## GaInSe2, 2D sheet, under an in-plane biaxial strain of +4.8%
PBEsol results
E(ε) − E(0): 31.88 meV/atom
average in-plane stress (tensile positive): 3.036 N/m

## ZrHfSe4 (C2/m, no. 12), (100) plane strained biaxially by +1.5%, remaining dimensions unchanged
PBE+D3(BJ) results
theoretical VBM–CBM gap: 0.22 eV

## Pd4LaCaAs4 (C2/m, no. 12)
SevenNet-l3i5 (machine-learned potential) results
B0: 94 GPa

## ZrHfSi2O8 (C222, no. 21), uniaxial strain ∥ [100]: +1%
r2SCAN results
remark: without LO-TO splitting
maximum zone-center phonon frequency (no LO-TO splitting): 899 cm-1
experiment: unstrained ZrHfSi2O8 (alloy, I41/amd): highest zone-centre phonon = 1014 cm⁻¹ (Raman spectroscopy)

## zirconium germanate (ZrGeO4) (I-4m2, no. 119)
LDA results
E_f: -2.79 eV/atom

## fluorite-type silica
PBE results
E_f: -1.52 eV/atom
experiment: SiO2 (alpha, P3121): formation enthalpy = -910.94 kJ/mol (298 K)

## Al3Ga2BN6 (P3m1, no. 156)
MACE-MPA-0 (machine-learned potential) results
average volume per atom: 10.2 Å³ per atom

## HfTiGe2O8 (Pm)
PBE results
theoretical VBM–CBM gap: 3.48 eV

## PbLi (Pmmn, no. 59)
PET-MAD-S 1.6 (machine-learned potential) results
average volume per atom: 23.5 Å³ per atom
experiment: PbLi (R-3m): volume = 22.21 Å³/atom (diffraction)

## K5TeCl3 (P-62m, no. 189)
PET-OMAD-S (machine-learned potential) results
E_f: -1.44 eV/atom

## Al3InN4 (P3m1, no. 156)
PBE+D3(BJ) results
effective mass of electrons: 0.30 m_e

## Si2GeO6 (C222, no. 21), +1% isotropic strain within the (010) plane
PBE+D3(BJ) results
effective mass of electrons: 0.55 m_e